[r2SCAN, Reuss's bound at 300 K] Fe₃Co₄Al in Im-3m: Reuss bulk modulus K_R at 300 K (r2SCAN) = 192.8 GPa
[r2SCAN, Reuss's bound at 300 K] RhGe in Pnma: Reuss bulk modulus K_R at 300 K (r2SCAN) = 150.3 GPa
[r2SCAN+rVV10, Reuss's bound at 300 K] In7Te10 in R32: Reuss bulk modulus K_R at 300 K (r2SCAN) = 18.7 GPa
[r2SCAN, Reuss's bound at 300 K] Fe₃NiP₄ in Pm: Reuss bulk modulus K_R at 300 K (r2SCAN) = 150.4 GPa
[r2SCAN, Reuss's bound at 300 K] Sm5Ir2Tl in I4/mcm: Reuss bulk modulus K_R at 300 K (r2SCAN) = 52.9 GPa
[r2SCAN, Reuss's bound at 300 K] rock salt BaO: Reuss bulk modulus K_R at 300 K (r2SCAN) = 71.5 GPa; vs measured: bulk modulus = 75.4 GPa
[r2SCAN, Reuss's bound at 300 K] LiBa₂Fe₂N₃ in C2/c: Reuss bulk modulus K_R at 300 K (r2SCAN) = 64.2 GPa
[r2SCAN, Reuss's bound at 300 K] Y₂MgTe₄ in Fd-3m: Reuss bulk modulus K_R at 300 K (r2SCAN) = 42.0 GPa